* ScAl4CON3 in R3m: DFT-r2SCAN magnetic moment 0.00 μB per atom
* La$_{2}$IrSi in Pmn2$_{1}$, orthorhombic: DFT-PBE magnetic moment 0.00 μB per atom
* SOCl$_{2}$ (sulfurous oxychloride) in P2$_{1}$/c, monoclinic: r2SCAN+D4 V/N 23.7 Å³/atom
* Pt2Si in P-62m: DFT-r2SCAN V/N 14.6 Å³/atom; vs measured: Pt2Si (I4/mmm): volume 15.49 Å³/atom (diffraction)
* Ca$_{2}$CdAs$_{2}$ in Cmc2$_{1}$, orthorhombic: r2SCAN+rVV10 magnetic moment 0.00 μB per atom
* Sr2ScOsO6 in Cmc21: DFT-r2SCAN formation energy from the elements -2.77 eV atom⁻¹
* ScIn$_{2}$I$_{7}$ in P1, triclinic: DFT-HSE06 calculated E$_{g}$ 2.81 eV
* La$_{2}$YP$_{2}$ in I4/mmm, tetragonal: DFT-r2SCAN formation energy from the elements -1.40 eV atom⁻¹
* EuSO$_{4}$ (europous sulfate) in I$\bar{4}$2m, tetragonal: DFT-PBEsol PBEsol bandgap without the f bands for the valence state in the Hubbard-I approximation 5.5 eV
* GaAsO$_{3}$ in P$\bar{1}$, triclinic: r2SCAN+rVV10 compression modulus 22 GPa
* LuAlO$_{3}$ (lutetium orthoaluminate) in R$\bar{3}$, rhombohedral, compare: mixture: DFT-PBEsol DFT energy gap at the PBEsol level 4.34 eV
* Mg$_{2}$V$_{2}$O$_{7}$ (magnesium pyrovanadate) in P$\bar{3}$1m, trigonal: DFT-r2SCAN calculated direct gap E$_{g}$^dir 3.69 eV
* ReF$_{4}$ (rhenium(IV) fluoride) in C2/m, monoclinic: DFT-r2SCAN largest site-resolved magnetic moment 1.33 μB, magnetisation μ$_{0M}$ 0.00 T, energy by which FM order is favored over the best competing order -123 meV per magnetic atom
* Ca$_{4}$Ta$_{2}$O$_{9}$ in C2, monoclinic, no spin: DFT-r2SCAN V/N 12.8 Å³/atom
* TlMo$_{2}$Cl$_{7}$ in P$\bar{1}$, triclinic: r2SCAN+rVV10 calculated direct gap E$_{g}$^dir 1.86 eV
* Sm$_{2}$Pt$_{2}$Cd in P4/mbm, tetragonal: DFT-PBE (remark: 4f moments left out) magnetic moment 0.00 μB per atom
* Mo2Al3Si in C2: DFT-r2SCAN magnetic moment 0.00 μB per atom
* CuHS in P2$_{1}$2$_{1}$2$_{1}$, orthorhombic: HSEsol V/N 14.9 Å³/atom
* KMn3O6 in Cmcm: r2SCAN+U crystallographic density D$_{x}$ 3.52 g cm⁻³
* NbV2Ru in Fm-3m: DFT-r2SCAN calculated E$_{g}$ 0.00 eV
* Gd$_{2}$AlGe$_{2}$ in P4/mbm, tetragonal: DFT-r2SCAN crystallographic density D$_{x}$ 7.49 g cm⁻³, energy of cohesion 4.65 eV atom⁻¹, N(E$_{F}$) 0.34 per eV per atom
* KLiMgTe$_{2}$ in I$\bar{4}$m2, tetragonal: DD-r2SCANH with spin-orbit coupling calculated E$_{g}$ 3.74 eV
* BaMn2P2 in I4/mmm: r2SCAN+rVV10 crystallographic density D$_{x}$ 4.91 g cm⁻³, energy relative to the most stable decomposition products -209 meV per atom, energy of cohesion 4.31 eV atom⁻¹
* α-lithium aluminium oxide: evGW0 calculated E$_{g}$ 10.44 eV
* TmMg$_{5}$Tl$_{2}$In in Amm2, orthorhombic: a learned potential, which relaxed it where DFT didn't V (MLIP-relaxed) 23.34 Å³/atom, formation energy (MLIP relaxation, no DFT) -0.186 eV atom⁻¹, distance to the convex hull for the structure optimised solely with a machine-learnt potential 39 meV per atom
* V$_{2}$O$_{3}$F in Imma, orthorhombic: HSE06+D3 calculated direct gap E$_{g}$^dir 2.19 eV, crystallographic density D$_{x}$ 4.51 g cm⁻³; vs measured: V2O3F (rutile, P42/mnm): density 4.57 g/cm³ (X-ray density, X-ray cell)
* AgSiAsTe in I212121: r2SCAN+rVV10 crystallographic density D$_{x}$ 5.48 g cm⁻³, energy relative to the most stable decomposition products 94 meV per atom, energy of cohesion 3.39 eV atom⁻¹
* Li$_{2}$MnTeO$_{6}$ in Pnn2, orthorhombic: DFT-PBE V/N 10.3 Å³/atom
* B1 strontium monoselenide: HSEsol calculated direct gap E$_{g}$^dir 3.59 eV, crystallographic density D$_{x}$ 4.63 g cm⁻³, energy relative to the most stable decomposition products -486 meV per atom; vs measured: smallest direct gap 4.47 eV (NaCl structure, 2 K, at X), density 4.54 g/cm³
* Li$_{2}$MnS$_{3}$ in C2/m, monoclinic: DFT-r2SCAN formation energy from the elements -1.15 eV atom⁻¹
* LuPaO$_{4}$ in R$\bar{3}$m, rhombohedral: DFT-r2SCAN crystallographic density D$_{x}$ 10.23 g cm⁻³, energy relative to the most stable decomposition products 16 meV per atom, energy of cohesion 7.60 eV atom⁻¹
* Ca$_{2}$RuCu in Amm2, orthorhombic: DFT-r2SCAN calculated E$_{g}$ 0.00 eV